r2SCAN run on InGaBAs₃ in Imm2 (remark: without LO-TO splitting) finished: highest-frequency Γ mode without LO–TO splitting = 572 1/cm
MACE-MPA-0 (machine-learned potential) run on full-Heusler Co₂MnGa, +0.8% [110] uniaxial strain (remark: without LO-TO splitting) finished: highest-frequency Γ mode without LO–TO splitting = 223 1/cm [expt.: Co2MnGa (Fm-3m): highest zone-centre phonon 260 cm⁻¹ (film, room-temperature infrared reflectance and transmittance)]
r2SCAN0 run on ScGaAl2N4 in P3m1, -1% uniaxial strain along [0001] finished: computed energy band gap = 5.2 eV
MACE-MPA-0 (machine-learned potential) run on Cs3Li3P2 in R-3m finished: lowest zone-center optical phonon frequency (negative if imaginary) = 21.64 1/cm